Ba2H3Br (P-3m1) by SevenNet-0 (machine-learned potential) => V/N 22.4 Å^3/atom; vs lab value: volume = 21.56 Å³/atom (diffraction)
Fe7Si (I4/mmm) by r²SCAN (remark: doubtful) => B0 169 GPa